Computed values

Crystal & Space group & System & Method & Remark & Result & expt. \\
\hline
KC$_2$N$_5$H$_4$O$_6$ & P1, #1 & - & HSE06+D3 & - & calculated lowest direct bandgap 4.042 eV & - \\
alpha-SiZr & - & - & r²SCAN & - & cell length a 7.006 Å; b 3.795 Å; c 5.314 Å; density 5.609 g cm⁻³; mean nearest-neighbour distance 2.601 Å; minimum atomic pair distance r$_{min}$ 2.464 Å & a = 6.993, b = 3.784, c = 5.3 Å (powder, Debye-Scherrer XRD, on the paper's own axes), density = 5.65 g/cm³ (FeB type, x-ray) \\
YRhAu2 & I4/mmm & neutral Rh interstitial, 36-atom cell & r2SCAN+SOC & - & DOS within ~0.4 eV of E$_F$ 0.413 states/eV per atom & - \\
La$_8$PdSn$_2$ (0 0 1) surface & C2/m, #12 & t$_{film}$ = 12.9 Å & AM05 & - & DOS within ~0.2 eV of E$_F$ 1.101 states/eV per atom & - \\
Mg$_2$Pt$_9$Zr & P4/mmm, #123 & neutral Mg vacancy, relative to the pure elements, supercell of 24 atoms & MACE-MPA-0 (machine-learned potential) & - & formation enthalpy 3.17 eV & - \\
IrNi$_2$V$_3$ & C2/m, #12 & - & r²SCAN & - & density 10.37 g cm⁻³; mean nearest-neighbour distance 2.540 Å; cell length a 8.248 Å; b 3.662 Å; c 5.194 Å; β (conventional cell) 109.2 ° & - \\
LaMg$_4$Zn & Pmma, #51 & neutral Zn vacancy, relative to the pure elements, supercell of 24 atoms & OFR2 & doubtful: it includes the strain energy of another functional's geometry & formation enthalpy 0.93 eV & - \\
BaZn$_2$ (1 1 0) surface & Imma, #74 & t$_{film}$ = 4.2 Å & HISS & doubtful: it includes the strain energy of another functional's geometry & γ$_{surf}$ 0.49 J m⁻² & - \\
BiCu$_3$Sn$_2$ & P6$_3$/mmc, #194 & - & MACE-MPA-0 (machine-learned potential) & - & elastic constant C$_{44}$ 29.65 GPa; Poisson's ratio (Hill) 0.355; polycrystalline longitudinal sound velocity 3.295 km s⁻¹; speed of sound (shear waves, polycrystal) 1.564 km s⁻¹; θ$_D$^el 192.3 K & - \\
BaBiO$_6$SbSr & R3, #146 & - & HSE & - & calculated largest gap near E$_F$ 3.102 eV; calculated energy of the lowest unoccupied state relative to the highest occupied state 3.102 eV & - \\
orthorhombic S$_2$Si & Ibam, #72 & Ru replacing Si, site fraction 1/16 & MS-B86bl & doubtful: it includes the strain energy of another functional's geometry & substitutional energy 3.13 eV & - \\
Al$_4$Pt$_3$Rh & R3, #146 & neutral Al vacancy (next to 6 Al, 6 Pt and 1 Rh), relative to the pure elements, supercell of 32 atoms & GGA-PBEsol & - & formation enthalpy 3.06 eV & - \\
CuAuSn & I4/mmm & Ga substituting for Au, 1 in 10 & GGA-PBEsol & - & DOS within ~0.4 eV of E$_F$ 0.307 states/eV per atom & - \\
Bi$_2$Sb$_3$TeY$_6$ & C2/m, #12 & neutral Y self-interstitial, 36-atom simulation cell & r²SCAN & - & DOS within ~0.4 eV of E$_F$ 0.375 states/eV per atom & - \\
CSi (0 1 0) surface & Cm, #8 & t$_{film}$ = 7.4 Å & WC & doubtful & E$_{vac}$ − E$_F$ 4.91 eV & CSi (phase not stated): work function = 4.4 eV \\
Al$_5$Pt$_4$Rh & P4/m, #83 & - & MACE-MPA-0 (machine-learned potential) & doubtful: it relaxed to a cell whose proportions differ from the given one's by over 8% & wavenumber of the lowest-lying optical phonon at the Brillouin zone centre (negative if imaginary) 51.43 cm^-1 & - \\
ordered BaIn$_{0.5}$Ga$_{3.5}$ & P$\bar{4}$m2, #115 & - & r2SCAN+rVV10+SOC & - & DOS within ~0.4 eV of E$_F$ 0.262 states/eV per atom & - \\
BaAgBiS3 & P2_1/m & - & PET-OMAD-S+D3(BJ) (machine-learned potential) & - & ΔE$_f$ -1.03 eV per atom & - \\
MoNNb (1 0 0) surface & P4/nmm, #129 & t$_{film}$ = 9.2 Å & PET-OMat-S (machine-learned potential) & - & γ$_{surf}$ 2.60 J m⁻² & - \\
F$_6$LuY & Fm$\bar{3}$m, #225 & neutral F vacancy, relative to the pure elements, supercell of 32 atoms & GGA-PBEsol & - & formation enthalpy 6.66 eV & - \\
BiCd$_2$SbTl$_6$ & Pm, #6 & - & SevenNet-0 (machine-learned potential) & doubtful: it relaxed to a cell whose proportions differ from the given one's by over 8% & θ$_D$^el 57.48 K & - \\
SiWZr & - & (001)-oriented slab, roughly 8 angstroms thick, using the ordered phase's crystallographic axes, outermost zirconium atoms replaced by tantalum & HSE & - & E$_{vac}$ − E$_F$ 4.83 eV & - \\
ordered WS$_{0.5}$Se$_{0.5}$Te & P3m1, no. 156 & neutral S-on-Se antisite, vs. pure elements, 24 atoms/cell & DFT-LDA & doubtful: it includes the strain energy of another functional's geometry & formation enthalpy -0.69 eV & - \\
Hg$_6$SeTe$_5$ & P2, #3 & neutral antisite Te on the Hg sublattice (site 2 of 4), relative to the pure elements, supercell of 24 atoms & LAK & doubtful: it includes the strain energy of another functional's geometry & formation enthalpy 1.46 eV & - \\
Pb$_7$S$_6$Se$_2$Sn & P$\bar{1}$, #2 & neutral O at an interstitial site, relative to the pure elements, supercell of 32 atoms & r²SCAN & - & formation enthalpy -0.31 eV & - \\
V3Sn & P4/mmm & In substituting for Sn, 1 in 8 & GGA-PBEsol & - & DOS within ~0.4 eV of E$_F$ 0.946 states/eV per atom & - \\
AlC$_3$RuTi$_5$ & R3m, #160 & N replacing C (site 3 of 3), site fraction 1/12 & optPBE-vdW & - & DOS within ~0.4 eV of E$_F$ 0.476 states/eV per atom & - \\
AsAuSn & P3m1, #156 & - & GGA-PBEsol & without LO-TO splitting & highest optical phonon frequency at Γ 134 cm^-1 & - \\
H$_2$InO$_5$P & P$\bar{1}$, #2 & - & GGA-PBEsol & - & volume 10.4 Å³/atom & volume = 10.28 Å³/atom (diffraction) \\
AuInZr (11$\bar{2}$0) surface & P6$_3$mc, #186 & t$_{film}$ = 4.6 Å & DFT-LDA & doubtful: it includes the strain energy of another functional's geometry & γ$_{surf}$ 1.55 J m⁻² & - \\
PdPtNi4B2 & Amm2 & - & r²SCAN & - & speed of sound (shear waves, polycrystal) 2.164 km s⁻¹; θ$_D$^el 334.6 K & - \\
Al$_2$HfMg & P4/mmm, #123 & neutral Mg vacancy, 32-atom simulation cell & r²SCAN & - & mean outward displacement of first-shell atoms from the defect site -0.043 Å; maximum host-atom displacement 0.052 Å & - \\